Calculations on ScAlN2 (space group R-3m) with PBEsol (remark: without LO-TO splitting) yield a highest optical phonon frequency at Γ of 681 cm⁻¹.
As measured, unstrained Pb2FeTaO6 (alloy, R3m) has an ordered moment of 3.08 μB (for Fe, 10 K, neutron powder diffraction). Calculations on orthorhombic lead iron tantalate (space group Pmm2) (-1% biaxial strain in the (010) plane) with PBE (remark: not the ground state) yield a density of states within about 0.2 eV of the Fermi energy of 0.260 states/eV per atom, an electron spin polarization in an energy window around E$_{F}$ of -55.13 %, a largest atomic spin magnetic moment of 3.547 μB, a total energy per atom referenced to zero strain of 1.688 meV per atom and a ⟨σ$_{∥}$⟩ (tension positive) of -1.589 GPa.
With LAK, we obtain for rhombohedral Hf$_{2}$V$_{3}$N$_{5}$ (space group R$\bar{3}$m) (+1.6% biaxial strain in the (0001) plane) a density of states within about 0.2 eV of the Fermi energy of 0.696 states/eV per atom.
When KYS2 (R-3m) is measured, the volume is 25.54 Å³/atom (293 K, diffraction). Calculations on rhombohedral KYS$_{2}$ (space group R$\bar{3}$m) with MACE-MPA-0 (machine-learned potential) yield a cell volume per atom of 26 Å3/atom.